Simulation summary

tetragonal Sr$_3$CaRu$_4$P$_4$ [I4mm]; optB88-vdW (remark: doubtful: the cell and its end members may not have kept one structure); alloy formation enthalpy from the P4/nmm parent compounds SrRuP and CaRuP: 6.793 meV/atom
rhombohedral InScO$_3$ [R32]; r2SCAN meta-GGA; cell volume per atom: 12.2 Å³ per atom
Cu4SnGeS6 [Cm]; r2SCAN meta-GGA; highest phonon frequency at q = 0 for the cell used in the calculation: 377.9 cm^-1; alloy formation enthalpy from the Imm2 parent compounds Cu$_2$GeS$_3$ and Cu$_2$SnS$_3$: 3.039 meV/atom
tetragonal Ag$_2$PtPd [P4/mmm]; MACE-MPA-0 (machine-learned potential); E$_f$: 0.01 eV/atom
monoclinic Mg$_2$PbSnS$_4$ [P2/m]; DFT (PBEsol); length of lattice vector a: 6.726 Å; b lattice parameter: 3.885 Å; lattice constant c: 6.865 Å; ρ$_{calc}$: 4.924 g/cm³; mean nearest-neighbour (NN) spacing: 2.702 Å; conventional-cell β: 109.1 degrees
AuCuSi [F-43m]; DFT (PBEsol); min. optical phonon freq. at Γ (imag. as negative): 131.0 cm^-1; electron-phonon mass enhancement parameter λ: 0.466; electron mean free path λ (300 K): 10.07 nm
rhombohedral NaLi$_2$BiBr$_6$ [R$\bar{3}$], +2.25% equibiaxial strain in (0001), other strain components zero; r2SCAN meta-GGA; E$_{strained}$ − E$_{unstrained}$: 4.109 meV/atom; mean in-plane normal stress in the tension-positive convention: 0.946 GPa
rhombohedral GeSi$_7$C$_2$ [R3m]; r2SCAN meta-GGA; min. optical phonon freq. at Γ (imag. as negative): 85.86 cm^-1
cubic ferrous telluride [Fm$\bar{3}$m]; AM05 (remark: not the ground state); net magnetic moment μ: 1.44 Bohr magnetons per atom
hexagonal KAgF$_2$ [P6$_3$/mmc], +3% isotropic strain within the (11$\bar{2}$0) plane; r²SCAN+D3(BJ); cell volume per atom: 16.4 Å³ per atom
Ce2O2S [P-3m1]; SOGGA; density of states N(E) averaged over approximately E$_F$ ± 0.2 eV: 2.038 states/eV per atom; spin polarization near the Fermi level: 77.90 %; largest atomic spin magnetic moment: 0.826 Bohr magnetons
rhombohedral LaCu [R$\bar{3}$m]; rev-vdW-DF2; density of states N(E) averaged over approximately E$_F$ ± 0.2 eV: 1.158 states/eV per atom
cubic Ba$_2$TiSnSe$_6$ [Fm$\bar{3}$m]; MACE-MPA-0 (machine-learned potential); min. optical phonon freq. at Γ (imag. as negative): -92.30 cm^-1
tetragonal LiYTe$_2$ [I4$_1$/amd]; DFT (PBEsol) (remark: doubtful); total (electronic + ionic) dielectric constant: 22.1
cubic SrGaH$_5$ [F$\bar{4}$3m]; r2SCAN meta-GGA; cell volume per atom: 10.8 Å³ per atom
fcc copper; MS0; cell volume per atom: 11.2 Å³ per atom [observed: volume 11.83 Å³/atom (diffraction)]
Nb3TiC4 [Cmmm]; MACE-MPA-0 (machine-learned potential); E$_f$: -0.65 eV/atom
4H-SnSe2 [P63mc]; r²SCAN+rVV10+SOC; calculated direct gap E$_g$,dir: 0.961 eV [observed: SnSe2 (CdI2 type, P-3m1): smallest direct gap 1.97 eV (single crystal, 77 K, allowed direct transitions, optical absorption edge)]
monoclinic La$_2$HfZn$_3$In$_6$ [C2/m]; SOGGA; cell volume per atom: 22.2 Å³ per atom
monoclinic Sc$_3$Se$_2$S$_2$ [C2/m], +1% isotropic strain within the (001) plane; DFT (PBEsol); cell volume per atom: 20.7 Å³ per atom
Ir2CdGa [P4/mmm]; DFT (PBEsol); compression modulus: 209 GPa
orthorhombic copper(I) dicyanamide [Cmcm], +2% equibiaxial strain in (010), other strain components zero; rVV10 (remark: doubtful: it relaxed to a cell whose proportions differ from the given one's by over 8%); min. optical phonon freq. at Γ (imag. as negative): 16.10 cm^-1
trigonal Ba$_3$FeNb$_2$O$_9$ [P$\bar{3}$m1]; MS0; density of states N(E) averaged over approximately E$_F$ ± 0.4 eV: 0.177 states/eV per atom; spin polarization near the Fermi level: -99.18 %; largest atomic spin magnetic moment: 3.828 Bohr magnetons
trigonal Pt$_2$Al$_3$ [P$\bar{3}$m1]; r2SCAN meta-GGA; min. optical phonon freq. at Γ (imag. as negative): 112.5 cm^-1
rhombohedral HgCdSTe [R3m], with the lattice vectors of HgZnSTe; DFT-LDA; density of states N(E) averaged over approximately E$_F$ ± 0.2 eV: 0.038 states/eV per atom
trigonal WHfNbO$_6$ [P312]; PET-OMat-S (machine-learned potential) (remark: without LO-TO splitting); highest optical phonon frequency at Γ: 697 cm^-1
LiLaScCd [F-43m]; HSE03; calculated energy band gap: 0.00 eV
orthorhombic TaTiMo$_2$P$_4$ [Pmm2]; DFT (PBEsol); density of states N(E) averaged over approximately E$_F$ ± 0.2 eV: 0.344 states/eV per atom; Hill shear modulus: 134.3 GPa; VRH-averaged elastic modulus E: 331.2 GPa; VRH Poisson's ratio: 0.233; polycrystalline longitudinal sound velocity: 7.054 km/s; v$_t$ (polycrystal): 4.163 km/s
rhombohedral CIN [R3m], external pressure of 4 GPa; vdW-DF2; cell volume per atom: 21.8 Å³ per atom
cubic Li$_2$PtSn [F$\bar{4}$3m]; HSE06 hybrid DFT (remark: without LO-TO splitting); highest optical phonon frequency at Γ: 389 cm^-1
monoclinic Pb$_3$SSe$_2$ [C2/c]; r2SCAN meta-GGA (remark: doubtful); electron band mass: 0.16 mₑ
BaAl2O4 [P6322], -0.75% uniaxial strain along [1-100]; rigid-ion Morse (force field); E$_{strained}$ − E$_{unstrained}$: 0.184 meV/atom; stress along the uniaxial loading direction (positive for tension): -0.539 GPa